Measurements on GeO2 (P42/mnm) find a volume of 9.20 Å³/atom (diffraction). DFT-LDA gives argutite (GeO2) a volume of 9.2 A^3/atom.
MACE-MPA-0+D3(BJ) (machine-learned potential) predicts that BiSBr in P21/m (-0.8% biaxial strain in the (100) plane) has a ΔE vs. the undeformed cell of 0.591 meV/atom and an average of the two in-plane principal stresses (tension taken as positive) of -0.393 GPa.
GGA-PBEsol predicts that F6LaRh in No. 148 has a static k value of 6.1.
HSE predicts that AuCuK2O4 in No. 38 (using the Rb2CuAuO4 cell parameters) (remark: without LO-TO splitting) has a highest Γ-point phonon frequency of 653 1/cm.
r²SCAN predicts that Br6CsLiRbRh in No. 156 ((11-20) biaxial strain, ε∥ = +3%, ε⊥ = 0) has a ΔE vs. the undeformed cell of 4.790 meV/atom and an average of the two in-plane principal stresses (tension taken as positive) of 0.742 GPa.
When CSi (8-layer polytype, P63mc) at ambient pressure is measured, the volume is 10.34 Å³/atom (diffraction). GGA-PBEsol predicts that 8H-CSi (under 5 GPa pressure) has a volume of 10.1 A^3/atom.
GGA-PBEsol predicts that MgIr2In in P4/mmm has a C13 of 148.6 GPa, a C33 of 254.3 GPa, a C44 of 120.6 GPa, an unscreened plasma energy averaged over polarisation directions of 6.243 eV, a basal-plane Drude plasma energy ħω_p of 6.192 eV and a bare c-axis plasma frequency ωp,c of 6.343 eV.
OFR2 gives AlPdTiZn in No. 216 a volume of 14.6 A^3/atom.
MACE-MPA-0 (machine-learned potential) predicts that Ca2SnGeSe4 in P2/m (-1.5% biaxial strain in the (001) plane) has a ΔE vs. the undeformed cell of 2.997 meV/atom and an average of the two in-plane principal stresses (tension taken as positive) of -1.222 GPa.
GGA-PBEsol predicts that AuCsF6Rb in No. 8 (+3% equibiaxial strain in (010)) (remark: without LO-TO splitting) has a highest Γ-point phonon frequency of 569 1/cm.
r²SCAN gives V2WMo in Fm-3m (at 3 GPa) (remark: without LO-TO splitting) a highest Γ-point phonon frequency of 299 1/cm.
As measured, unstrained Mo (Im-3m) has a volume of 15.57 Å³/atom (diffraction). vdW-DF-cx gives bcc Mo (-0.8% equibiaxial strain in (110)) a volume of 15.3 A^3/atom.
HSE predicts that AgAlAu2 in No. 71 has a theoretical Eg of 0.00 eV.
DFT-LDA gives AuAsO2 in P21/m a theoretical Eg of 1.28 eV.
GGA-PBEsol predicts that O2STb2 in No. 164 (remark: without LO-TO splitting) has a highest Γ-point phonon frequency of 437 1/cm.
r²SCAN predicts that F6Ge2Pb in No. 12 has a volume of 16.9 A^3/atom.
rVV10 gives PSe2 in No. 5 (remark: without LO-TO splitting) a highest Γ-point phonon frequency of 362 1/cm.
MACE-MPA-0+D3(BJ) (machine-learned potential) gives HfN2O4Y2Zr in No. 5 a shear modulus (VRH average) of 83.40 GPa, a Young's modulus (Voigt–Reuss–Hill average) of 217.9 GPa, a polycrystalline Poisson's ratio ν (Hill average) of 0.306, a longitudinal sound speed in the polycrystalline material of 6.644 km s⁻¹, a shear sound speed (polycrystalline) of 3.509 km s⁻¹ and a ΘD (elastic) of 493.8 K.
r²SCAN+rVV10 gives TiVW in I4mm a volume of 15.2 A^3/atom.
r²SCAN gives FeO6OsSr in No. 149 a largest single-site spin moment (m_max) of 1.696 μ_B and an energy of mixing ΔE_mix (reference states: SrOs2O6 and SrFe2O6, both in space group P-31m) of -42.46 meV/atom.
r²SCAN-L gives BaCuScTe3 in No. 63 (remark: doubtful: it includes the strain energy of another functional's geometry) a ΔEf of -1.31 eV atom⁻¹.
GGA-PBEsol predicts that CrO2Sn in No. 194 has a ΔEf of -1.50 eV atom⁻¹.
r²SCAN gives BiInSn in No. 216 an electronic DOS in a window of about ±0.2 eV centered on the Fermi energy of 0.375 states/eV per atom and an average band velocity magnitude at EF of 7.008 10⁵ m/s.
GGA-PBEsol predicts that As3Mg2PPbSi in No. 1 has a volume of 25.3 A^3/atom.